Calculated properties

| Crystal | Space group | Case | Method | Remark | Result | experiment |
|---|---|---|---|---|---|---|
| Cu$_4$NbTi | F$\bar{4}$3m | - | PBE | - | DOS within ~0.2 eV of E$_F$ 1.597 states/eV per atom | - |
| D019 Ti3Ga | P63/mmc | +4.5% shear strain between [11-20] and [0001] | PBEsol | - | nearest-neighbor distance averaged over all atoms 2.753 Å; shortest center-to-vertex distance in the Ti coordination polyhedron 2.746 Å; distance from titanium to the furthest atom in its first coordination sphere 2.911 Å | - |
| NbYSi$_2$ | Pmc2$_1$ | - | PBEsol | doubtful: it includes the strain energy of another functional's geometry | E$_{form}$ -0.69 eV/atom | - |
| SiWO$_5$ | Pm | - | HSE06@PBE | - | computed direct gap E$_g$,dir 4.324 eV | - |
| AlBN2 | P3m1 | -1.6% biaxial strain in the (0001) plane | PBE | - | cell volume per atom 8.2 Å³/atom | - |
| H-lanthanum borate | P2$_1$/m | - | PBEsol | - | m$_e$* 1.91 mₑ | - |
| NbTaSi$_2$C$_4$ | P3m1 | 10% unlike-species pairs, P3m1 ordering | r2SCAN | - | DOS within ~0.4 eV of E$_F$ 0.257 states/eV per atom | - |
| W3Ge2Si4 | Cm | - | PET-OMAD-S (machine-learned potential) | - | cell volume per atom 13.9 Å³/atom | - |
| Fe8Co5Ni3 | P2/m | +0.8% biaxial strain in the (001) plane | MACE-MPA-0 (machine-learned potential) | doubtful: it relaxed to a cell whose proportions differ from the given one's by over 8% | E$_{strain}$ 1.122 meV per atom; mean biaxial stress (tension positive) 1.932 GPa | - |
| SiGe | P3m1 | -0.5% [1$\bar{1}$00] uniaxial strain | GFN1-xTB (tight binding) | - | cell volume per atom 23.1 Å³/atom | - |
| Sn4SiSe10 | P-3m1 | - | optB88-vdW | without LO-TO splitting | highest-frequency Γ mode without LO–TO splitting 388 cm⁻¹ | - |
| NiPdCoRu | Pmmm | +3% isotropic strain within the (001) plane | PBE | - | a-axis lattice constant 3.644 Å; unit-cell parameter b 3.888 Å; unit cell dimension c 3.773 Å; ρ 10.10 g/cm3; nearest-neighbor distance averaged over all atoms 2.622 Å; shortest center-to-vertex distance in the Ni coordination polyhedron 2.622 Å | - |
| Pr$_2$O$_3$ (praseodymium(III) oxide) | P6/mmm | - | MACE-MPA-0 (machine-learned potential) | - | cell volume per atom 22.2 Å³/atom | Pr2O3 (P321): volume = 15.40 Å³/atom (diffraction) |
| W$_4$S$_3$O$_5$ | - | free-standing 2D crystal | PBE0@PBE | - | computed direct gap E$_g$,dir 3.265 eV | - |
| VNaSe$_2$ | R$\bar{3}$m | in the NaInSe$_2$ lattice | HSE06 | - | magnetic moment 0.50 Bohr magnetons per atom | - |
| beta-gallium nitride | - | - | PBE | - | G$_H$ 100.5 GPa; isotropic Young's modulus in the Voigt–Reuss–Hill (VRH) scheme 251.8 GPa; elastic stiffness coefficient c$_{11}$ 249.9 GPa; elastic stiffness coefficient c$_{12}$ 129.8 GPa; elastic stiffness coefficient c$_{44}$ 141.8 GPa | C11 = 285 GPa (4.7 K, picosecond acoustics); GaN (F-43m): Young's modulus = 293 GPa (film, Berkovich nanoindentation), C12 = 149 GPa (film, 515 nm, 295 K, surface Brillouin scattering), C44 = 157.7 GPa (film, 515 nm, 295 K, surface Brillouin scattering); GaN (P63mc): shear modulus = 118 GPa |